Formula; Space group; System; Method; Remark; Result; expt.
MoSi2-type Ti2Pd; -; -4.5% biaxial (100) strain at constant perpendicular cell length; PET-OMat-S (machine-learned potential); -; minimum optical phonon frequency ω_min at the Γ point (imaginary modes negative) 180.9 cm^-1; -
YLu3O8; Cm, #8; -; DFT (LDA); doubtful: it includes the strain energy of another functional's geometry; formation enthalpy -3.37 eV per atom; -
SrHg2Ge2; I4/mmm, #139; at the lattice parameters of SrHg2In2; rev-vdW-DF2; -; minimum optical phonon frequency ω_min at the Γ point (imaginary modes negative) -39.05 cm^-1; -
CuAu-ordered InCuS2; P-4m2; -; DFT-PBEsol; -; mean atomic volume 20.8 Å^3/atom; InCuS2 (I-42d): volume 21.20 Å³/atom (diffraction)